rev-vdW-DF2 predicts that Mo4 Se1 Te7 (space group P3m1) ((0001) biaxial strain, ε∥ = +1.5%, ε⊥ = 0) (remark: doubtful) has an energy difference ΔE with respect to the unstrained lattice of 5.222 meV per atom.
DFT (PBE) predicts that B3 aluminum arsenide (-1.5% biaxial strain parallel to (001)) (remark: without LO-TO splitting) has a highest phonon wavenumber at q = 0 (without LO–TO splitting) of 354 cm^-1. In the lab, unstrained AlAs (zinc blende, F-43m) shows a highest zone-centre phonon of 363 cm⁻¹ (Raman).
r2SCAN meta-GGA predicts that cobalt platinum nickel silicide (CoPtNiSi6) (space group P3m1) has a formation energy from the elements of -0.4 eV atom⁻¹.
PET-OMat-S (machine-learned potential) gives lithium indium germanide (Li4InGe) (space group P-6m2) a formation energy from the elements of -0.3 eV atom⁻¹.
HSE06@PBE gives Li2 Nb1 O6 Sb1 (space group R-3) (ε_[11-20] = +2%, uniaxial) a calculated E_gap of 4.7 eV.
r2SCAN meta-GGA predicts that rock-salt titanium nitride (space group Fm-3m) has an electronic DOS in a window of about ±0.2 eV centered on the Fermi energy of 0.375 states/eV per atom and a mean Fermi velocity ⟨vF⟩ of 7.853 10⁵ m/s.
PET-MAD-S 1.6+D3(BJ) (machine-learned potential) predicts that Ga3AlN4 (space group Amm2) (at 1.5 GPa) has an average volume per atom of 11 Å³ per atom.
rev-vdW-DF2 gives C1 O1 Pb1 V1 (space group P3m1) a volumetric mass density of 7.497 g/cm3, a mean NN distance of 1.965 Å, a cell parameter a of 3.256 Å, a cell length c of 6.905 Å and an average distance from the V site to its 4 nearest neighbors of 1.893 Å.
DFT (PBEsol) predicts that RbKTa2O6 (space group Amm2) has a formation energy from the elements of -2.7 eV atom⁻¹.
DFT (PBEsol) predicts that a sheet of SnPtSe4 (+2% biaxial strain in its plane) has a mean NN distance of 2.552 Å, a thickness between the outermost atoms of 2.932 Å, a smallest first-neighbour distance of selenium of 2.515 Å and a distance from Se to its farthest first-shell neighbor of 2.725 Å.
DFT (PBEsol) predicts that Ga2ScIn3N6 (space group C2) has an electron effective mass m* of 0.14 m_e.
DFT (PBEsol) predicts that indium gallium aluminum oxide (InGa2AlO6) (space group R3) (R3-ordered, unlike-pair fraction 46%) has an E − E(R3 order, 54% unlike pairs) of 8.790 meV per atom.
PET-MAD-S 1.6 (machine-learned potential) predicts that C1 Mo1 N1 Nb1 (space group R3m) (remark: without LO-TO splitting) has a highest phonon wavenumber at q = 0 (without LO–TO splitting) of 636 cm^-1.
DFT (PBE) gives titanium nickel carbide (Ti2Ni21C6) (space group Fm-3m) an average volume per atom of 10 Å³ per atom.
PBE0 gives LuTaS4 (space group P-4m2) (remark: doubtful: the step to a band edge, which was taken from another method's bands, may not hold here) a calculated smallest valence-to-conduction band gap at the same k-point of 1.348 eV.
WC gives TaNbAl6 (space group P4/mmm) (+1% biaxial strain in the (001) plane) an electronic DOS in a window of about ±0.2 eV centered on the Fermi energy of 0.134 states/eV per atom.
TASK predicts that CdZnSSe (space group P3m1) (-0.75% biaxial strain in the (0001) plane) has a harmonic average of the effective mass of holes over crystal directions of 0.488 m_e.
SevenNet-0 (machine-learned potential) predicts that Pb3SnTe4 (space group P4/mmm) has a polycrystalline shear modulus in the Voigt-Reuss-Hill approximation of 21.44 GPa, a VRH Young's modulus of 54.21 GPa, a stiffness matrix element C11 of 65.35 GPa, a stiffness matrix element C12 of 41.24 GPa, a stiffness matrix element C13 of 7.92 GPa and a stiffness matrix element C33 of 100.1 GPa.
DFT (PBE) gives rock-salt indium nitride (space group Fm-3m) a cell parameter a of 4.711 Å, a volumetric mass density of 8.186 g/cm3 and a mean NN distance of 2.355 Å. Measurements on InN (P63mc) find a density of 6.88 g/cm³.
PW91 gives a free-standing 2D crystal of Mo3 S1 Se5 (+1.5% in-plane biaxial strain) an energy difference ΔE with respect to the unstrained lattice of 5.610 meV per atom and an average in-plane stress σ2D (+ tensile, − compressive) of 1.949 N/m.
r2SCAN meta-GGA gives magnesium zinc telluride (MgZn2Te3) (space group P3m1) an average volume per atom of 30 Å³ per atom.
r2SCAN meta-GGA gives magnesium gallium aluminum oxide (Mg3GaAlO6) (space group R3m) (ε_[0001] = +1.5%, uniaxial) a cell parameter a of 3.167 Å, a cell length c of 41.32 Å, a volumetric mass density of 3.687 g/cm3, a mean NN distance of 1.940 Å, a smallest first-neighbour distance of aluminum of 2.046 Å and a distance from Al to its farthest first-shell neighbor of 2.047 Å.
DFT (PBEsol) predicts that zinc hafnium tin oxide (Zn2HfSnO6) (space group R3) (ε_[11-20] = +0.5%, uniaxial) has a cell parameter a of 5.273 Å, a cell length c of 14.16 Å, a volumetric mass density of 7.633 g/cm3, a mean NN distance of 2.000 Å, a smallest first-neighbour distance of zinc of 1.979 Å and a distance from Zn to its farthest first-shell neighbor of 2.001 Å.
rev-vdW-DF2 predicts that tungsten molybdenum telluride (WMoTe4) (space group P-6m2) has an electron effective mass m* of 0.46 m_e.